Calculated properties

With r2SCAN, we obtain for orthorhombic SnNi4 [Imma, #74] a cell volume per atom of 12 Å³/atom.
With r2SCAN+rVV10, we obtain for monoclinic YDyRb2S4 [P2/m, #10] a cell volume per atom of 27 Å³/atom.
With r2SCAN, we obtain for orthorhombic NaClO4 [Pnma, #62] a cell volume per atom of 13 Å³/atom. In the lab, NaClO4 (Cmcm) shows a volume of 13.58 Å³/atom (diffraction).
With r2SCAN, we obtain for tetragonal Ga4Ir5Ta [P4/mmm, #123] a cell volume per atom of 14 Å³/atom.
Calculations on monoclinic PuLa2Na3Se6 [C2/m, #12] with r2SCAN+rVV10 yield a cell volume per atom of 27 Å³/atom.
With r2SCAN+rVV10, we obtain for monoclinic Sb5O7F [C2/m, #12] a cell volume per atom of 17 Å³/atom.
Calculations on Zr2TiAl [Fm-3m] with r2SCAN yield a cell volume per atom of 20 Å³/atom.
With r2SCAN, we obtain for tetragonal Rh2MnMo [I4/mmm, #139] a cell volume per atom of 14 Å³/atom.
With r2SCAN, we obtain for cubic AlMnCrW [F-43m, #216] a cell volume per atom of 13 Å³/atom.
With r2SCAN, we obtain for BaAl2TiO6 [C2/c] a cell volume per atom of 14 Å³/atom.
With r2SCAN, we obtain for La2C [Fd-3m] a cell volume per atom of 28 Å³/atom.
Calculations on orthorhombic Pd14RhSb [Amm2, #38] with r2SCAN yield a cell volume per atom of 15 Å³/atom.